First-principles data

r2SCAN predicts that Ni3Sn2In2 (C2/m) has a density of states within about 0.2 eV of the Fermi energy of 0.428 states/eV per atom.
MACE-MPA-0 (machine-learned potential) gives rhombohedral AuSbSSe (R3m) (at p = 3 GPa) a V/N of 27.6 Å3/atom.
r2SCAN predicts that TiSi2O6 (C222) has a formation energy from the elements of -3.06 eV atom⁻¹.
PBE gives rhombohedral ordered SnS1.75Se0.25 (R3m) (+2% strain applied along the [0001] axis) an electron band mass of 0.44 m_0.
HSE06 predicts that a sheet of Bi2InSbTe6 (+0.5% biaxial strain in its plane) (remark: doubtful: the step to a band edge, which was taken from another method's bands, may not hold here) has a calculated band-gap energy of 1.06 eV.
AM05 gives a sheet of GeSe (biaxially strained in plane by +1.5%) (remark: without LO-TO splitting) a maximum zone-center phonon frequency (no LO-TO splitting) of 242 cm-1.
PET-OMat-S (machine-learned potential) predicts that zinc-blende GaN (F-43m) (at 10 GPa) has a Hill-averaged shear modulus G_H of 108.2 GPa, an aggregate Young's modulus Y (VRH) of 277.0 GPa and a ΔH relative to P63/mmc of -220.2 meV atom⁻¹. Measurements on GaN (F-43m) find a Young's modulus of 293 GPa (film, Berkovich nanoindentation). Measurements on GaN (P63mc) at ambient pressure find a shear modulus of 123 GPa (isotropic average of measured elastic constants).
GFN1-xTB (tight binding) predicts that 2H-Si0.5Ge0.5 has a relative energy vs. the Cm polymorph of 14.77 meV atom⁻¹.
MACE-MPA-0 (machine-learned potential) gives tetragonal Mg2ZrSnO6 (P4/mmm) a Hill-averaged shear modulus G_H of 64.23 GPa, an aggregate Young's modulus Y (VRH) of 170.7 GPa, a C11 of 255.4 GPa, a C12 of 163.3 GPa, a C13 of 88.34 GPa and a C33 of 305.8 GPa.
PET-OMat-S (machine-learned potential) predicts that Ni4Al3Pt (Im-3m) has a C11 of 173.4 GPa, a C12 of 180.4 GPa and a C44 of 141.5 GPa.
PBE+D3(BJ) predicts that monoclinic W2Mo2S7Se (Cm) (-0.5% strain applied along the [001] axis) has an elastic strain energy of 0.353 meV atom⁻¹ and a σ (uniaxial, tension positive) of -1.124 GPa.
r2SCAN predicts that cubic Te (Pm-3m) (at p = 4 GPa) has a V/N of 30.5 Å3/atom. When Te (P3121) at ambient pressure is measured, the volume is 33.94 Å³/atom (diffraction).
PBE gives wurtzite MgO (P6_3mc) ((10-10) plane strained biaxially by +2%, remaining dimensions unchanged) a lowest q = 0 optical phonon frequency ν_opt (minus sign if imaginary) of 181.8 cm-1 and a mean electronic dielectric constant ε_∞ of 3.015. Experiment gives unstrained MgO (NaCl type, Fm-3m) an electronic permittivity of 2.95 (infrared reflectivity oscillator fit).
r2SCAN+rVV10 predicts that monoclinic TaW3Ag (Cm) (+1% strain applied along the [001] axis) (remark: doubtful: the average over energy may be far from the value at the Fermi level itself, and can even change the other way) has a density of states within about 0.2 eV of the Fermi energy of 0.620 states/eV per atom.
PET-MAD-S 1.6 (machine-learned potential) predicts that rhombohedral HfZr2Nb2N5 (R3m) has a Hill-averaged shear modulus G_H of 114.7 GPa, an aggregate Young's modulus Y (VRH) of 293.9 GPa, a C11 of 364.7 GPa, a C12 of 133.8 GPa, a C13 of 169.2 GPa and a C33 of 345.1 GPa.
PET-MAD-S 1.6 (machine-learned potential) gives trigonal TaWMoN3 (P3m1) a C44 of 56.14 GPa.